Measurements on unstrained Cs2AgInCl6 (Fm-3m) find a volume of 28.68 Å³/atom (213 K, diffraction). According to PET-OMAD-S (machine-learned potential), Cs2AgInCl6 double perovskite (space group Fm-3m) (+3% biaxial strain in the (001) plane) has a cell volume per atom of 29.0 Å³ per atom.
According to PBEsol, Cd3Se2Te (space group No. 156) (uniaxial strain ∥ [0001]: +2.25%) has a cell volume per atom of 30.4 Å³ per atom.
According to PET-OMat-S (machine-learned potential), HfTiSi4 (space group Amm2) (+1.5% uniaxial strain along [100]) has a cell volume per atom of 15.5 Å³ per atom.
At the PBEsol level, TaNb3As2P2 (space group No. 25) (uniaxial strain ∥ [001]: +2.4%) shows a cell volume per atom of 16.5 Å³ per atom.